- TiCoAl [I4mm, No. 107], uniaxial strain ε = -1.5% along [001]: PBEsol phonon-limited basal-plane resistivity at room temperature 46.82 μΩ cm, e-ph resistivity at room temperature (I ∥ c) 36.37 μΩ cm, dimensionless electron–phonon coupling λel-ph 0.507, 300 K electron mean free path 3.421 nm
- W₅Mo₃ [P4̄m2, No. 115]: r2SCAN phonon-limited basal-plane resistivity at room temperature 14.61 μΩ cm, e-ph resistivity at room temperature (I ∥ c) 15.32 μΩ cm, dimensionless electron–phonon coupling λel-ph 0.278, 300 K electron mean free path 10.41 nm
- Ti₂WC₂Si [P6̄m2, No. 187]: r2SCAN phonon-limited basal-plane resistivity at room temperature 44.75 μΩ cm, e-ph resistivity at room temperature (I ∥ c) 49.56 μΩ cm, dimensionless electron–phonon coupling λel-ph 0.821, 300 K electron mean free path 4.564 nm
- Hf2CSn [R3m]: r2SCAN phonon-limited basal-plane resistivity at room temperature 10.65 μΩ cm, e-ph resistivity at room temperature (I ∥ c) 35.81 μΩ cm, dimensionless electron–phonon coupling λel-ph 0.333, 300 K electron mean free path 11.21 nm
- Hf₄AuGa [I422, No. 97]: r2SCAN (remark: doubtful) phonon-limited basal-plane resistivity at room temperature 198.1 μΩ cm, e-ph resistivity at room temperature (I ∥ c) 58.77 μΩ cm, dimensionless electron–phonon coupling λel-ph 1.142, 300 K electron mean free path 1.312 nm
- Rh₂ZnSi [P4/mmm, No. 123], at the lattice parameters of Rh₂ZnAl: PBEsol phonon-limited basal-plane resistivity at room temperature 15.37 μΩ cm, e-ph resistivity at room temperature (I ∥ c) 20.17 μΩ cm, dimensionless electron–phonon coupling λel-ph 0.370, 300 K electron mean free path 12.61 nm
- Y₃AgAl₃Ge₂ [P6̄2m, No. 189]: r2SCAN phonon-limited basal-plane resistivity at room temperature 48.73 μΩ cm, e-ph resistivity at room temperature (I ∥ c) 75.57 μΩ cm, dimensionless electron–phonon coupling λel-ph 0.520, 300 K electron mean free path 4.559 nm
- Heusler ScPd2Sn [Fm-3m], +3% uniaxial strain along [001]: PBEsol phonon-limited basal-plane resistivity at room temperature 56.21 μΩ cm, e-ph resistivity at room temperature (I ∥ c) 49.88 μΩ cm, dimensionless electron–phonon coupling λel-ph 0.772, 300 K electron mean free path 3.249 nm [lab value: unstrained ScPd2Sn (Fm-3m): electron–phonon coupling constant 0.52 (polycrystal, by McMillan's formula, inverted McMillan formula from Tc and the Debye temperature); unstrained ScPd2Sn (Fm-3m): resistivity 86.38 μΩ cm (polycrystal, 300 K, ac van der Pauw four-probe)]
- WPtRu [P4/nmm, No. 129]: PBEsol (remark: doubtful) phonon-limited basal-plane resistivity at room temperature 8.586 μΩ cm
- In₃P₂As [P3̄m1, No. 164], uniaxial strain ε = +0.5% along [0001]: PBEsol phonon-limited basal-plane resistivity at room temperature 29.86 μΩ cm, e-ph resistivity at room temperature (I ∥ c) 29.52 μΩ cm, dimensionless electron–phonon coupling λel-ph 0.891, 300 K electron mean free path 3.956 nm
- Ta₂Nb₃CN₄ [P3m1, No. 156], at the lattice parameters of Ta₂W₃CN₄: r2SCAN phonon-limited basal-plane resistivity at room temperature 14.45 μΩ cm, e-ph resistivity at room temperature (I ∥ c) 97.73 μΩ cm, dimensionless electron–phonon coupling λel-ph 0.211, 300 K electron mean free path 10.95 nm
- Rh₂PdSn [I4/mmm, No. 139]: r2SCAN phonon-limited basal-plane resistivity at room temperature 32.69 μΩ cm, e-ph resistivity at room temperature (I ∥ c) 21.72 μΩ cm, dimensionless electron–phonon coupling λel-ph 0.543, 300 K electron mean free path 3.799 nm
- ZnRh₃ [P6̄m2, No. 187]: r2SCAN phonon-limited basal-plane resistivity at room temperature 12.76 μΩ cm, e-ph resistivity at room temperature (I ∥ c) 25.97 μΩ cm, dimensionless electron–phonon coupling λel-ph 0.381, 300 K electron mean free path 4.607 nm
- Rh₃Al₂In [P4/mmm, No. 123]: r2SCAN phonon-limited basal-plane resistivity at room temperature 6.208 μΩ cm, e-ph resistivity at room temperature (I ∥ c) 6.133 μΩ cm, dimensionless electron–phonon coupling λel-ph 0.194, 300 K electron mean free path 36.17 nm
- TiP-type ZrAs [P6₃/mmc, No. 194], under 2.5 GPa pressure: PBEsol phonon-limited basal-plane resistivity at room temperature 26.02 μΩ cm, e-ph resistivity at room temperature (I ∥ c) 37.51 μΩ cm, dimensionless electron–phonon coupling λel-ph 0.218, 300 K electron mean free path 10.29 nm [lab value: ZrAs (P63/mmc) at ambient pressure: resistivity 393 μΩ cm (powder, 300 K, four-lead)]
- CoPtSi₄ [P4/mmm, No. 123], under 6 GPa pressure: r2SCAN phonon-limited basal-plane resistivity at room temperature 12.64 μΩ cm, e-ph resistivity at room temperature (I ∥ c) 17.08 μΩ cm, dimensionless electron–phonon coupling λel-ph 0.353, 300 K electron mean free path 12.63 nm
- Mg₂PtPd [I4/mmm, No. 139]: r2SCAN phonon-limited basal-plane resistivity at room temperature 3.545 μΩ cm, e-ph resistivity at room temperature (I ∥ c) 2.553 μΩ cm, dimensionless electron–phonon coupling λel-ph 0.135, 300 K electron mean free path 43.27 nm
- AlZr [P4/nmm, No. 129]: r2SCAN phonon-limited basal-plane resistivity at room temperature 24.97 μΩ cm, e-ph resistivity at room temperature (I ∥ c) 70.33 μΩ cm, dimensionless electron–phonon coupling λel-ph 0.763, 300 K electron mean free path 3.545 nm [lab value: AlZr (Cmcm): resistivity 105 μΩ cm (293 K)]
- V3Mo3Sn2 [R32], on the lattice of V3Mo3Ge2: PBEsol phonon-limited basal-plane resistivity at room temperature 34.74 μΩ cm, e-ph resistivity at room temperature (I ∥ c) 32.31 μΩ cm, dimensionless electron–phonon coupling λel-ph 0.285, 300 K electron mean free path 5.957 nm
- PdNiAgIn₂ [P3m1, No. 156], under 8 GPa pressure: r2SCAN phonon-limited basal-plane resistivity at room temperature 8.081 μΩ cm, e-ph resistivity at room temperature (I ∥ c) 13.14 μΩ cm, dimensionless electron–phonon coupling λel-ph 0.375, 300 K electron mean free path 10.58 nm
- CaSc₂Te₃ [P3̄m1, No. 164], at the lattice parameters of CaY₂Te₃: PBEsol phonon-limited basal-plane resistivity at room temperature 73.38 μΩ cm, e-ph resistivity at room temperature (I ∥ c) 412.7 μΩ cm, dimensionless electron–phonon coupling λel-ph 0.448, 300 K electron mean free path 2.934 nm
- Sc₂SbTe [P6̄m2, No. 187], at the lattice parameters of Sc₂SbSe: PBEsol phonon-limited basal-plane resistivity at room temperature 20.74 μΩ cm, e-ph resistivity at room temperature (I ∥ c) 17.13 μΩ cm, dimensionless electron–phonon coupling λel-ph 0.192, 300 K electron mean free path 9.888 nm
- AuPd₄In [P3m1, No. 156], at the lattice parameters of AuAg₄In: PBEsol phonon-limited basal-plane resistivity at room temperature 24.98 μΩ cm, e-ph resistivity at room temperature (I ∥ c) 35.48 μΩ cm, dimensionless electron–phonon coupling λel-ph 0.367, 300 K electron mean free path 5.267 nm
- MoAs [P6̄m2, No. 187], uniaxial strain ε = -3% along [0001]: r2SCAN phonon-limited basal-plane resistivity at room temperature 15.56 μΩ cm, e-ph resistivity at room temperature (I ∥ c) 11.37 μΩ cm, dimensionless electron–phonon coupling λel-ph 0.246, 300 K electron mean free path 9.019 nm